Ca2 La1 Si4 (space group Immm) / DFT-r2SCAN / G 50 GPa / elastic modulus (E) 121 GPa
Na2Sn4O9 (space group P-3c1) / DFT-r2SCAN / G 67 GPa / elastic modulus (E) 172 GPa
MgZr3C2 (space group P63/mmc) / DFT-r2SCAN / G 44 GPa / elastic modulus (E) 117 GPa
F6 Pd1 Tl1 (space group P-1) / r2SCAN+rVV10 / G 18 GPa / elastic modulus (E) 48 GPa
Rh2 Tc1 Ti3 (space group P4/mmm) / DFT-r2SCAN / G 79 GPa / elastic modulus (E) 210 GPa
As2 Cu1 O6 (space group C2/m) / DFT-r2SCAN / G 57 GPa / elastic modulus (E) 152 GPa
Nb2Pd (space group Fmmm) / DFT-r2SCAN / G 67 GPa / elastic modulus (E) 180 GPa
Li2GeS3 (space group Cmc21) / DFT-r2SCAN / G 18 GPa / elastic modulus (E) 46 GPa
Ga4 Ni1 Ru3 (space group Pmmm) / r2SCAN+rVV10 / G 104 GPa / elastic modulus (E) 269 GPa
Ba2 O4 Ti1 (space group P21/c) / r2SCAN+rVV10 / G 33 GPa / elastic modulus (E) 86 GPa
Hg1 Re1 Ti2 (space group P4/mmm) / r2SCAN+rVV10 / G 76 GPa / elastic modulus (E) 197 GPa
Be1 Cu1 In1 Se4 Zn1 (space group I-4) / r2SCAN+rVV10 / G 31 GPa / elastic modulus (E) 80 GPa
Cu2 O8 Sr5 (space group I4/mmm) / r2SCAN+U / G 48 GPa / elastic modulus (E) 125 GPa
Hf3 N1 Sc1 (space group Pmn21) / DFT-r2SCAN / G 69 GPa / elastic modulus (E) 173 GPa
fergusonite GdNbO4 / DFT-r2SCAN / G 59 GPa / elastic modulus (E) 156 GPa
Cu2 La1 Mg1 (space group P63/mmc) / DFT-r2SCAN / G 23 GPa / elastic modulus (E) 61 GPa
Al3 Pd3 Y2 Zr1 (space group Amm2) / DFT-r2SCAN / G 38 GPa / elastic modulus (E) 103 GPa
211 MAX phase V2AlC / DFT-r2SCAN / G 139 GPa / elastic modulus (E) 333 GPa; vs lab value: shear modulus = 116 GPa, Young's modulus = 277 GPa (polycrystal, ultrasonic speeds of sound)
NaNi3O6 (space group C2/m) / DFT-r2SCAN / G 43 GPa / elastic modulus (E) 109 GPa
O3 Tl2 (space group R-3c) / DFT-r2SCAN / G 36 GPa / elastic modulus (E) 100 GPa
Au3 Ga4 La1 (space group P4/mmm) / r2SCAN+rVV10 / G 24 GPa / elastic modulus (E) 67 GPa
ZnTi2VN2 (space group P63/mmc) / DFT-PBEsol / G 110 GPa / elastic modulus (E) 275 GPa
Pd13 Te2 (space group C2/m) / DFT-r2SCAN / G 28 GPa / elastic modulus (E) 80 GPa
ordered ZnTe0.5S0.5 (space group I-42d) / DFT-r2SCAN / G 30 GPa / elastic modulus (E) 78 GPa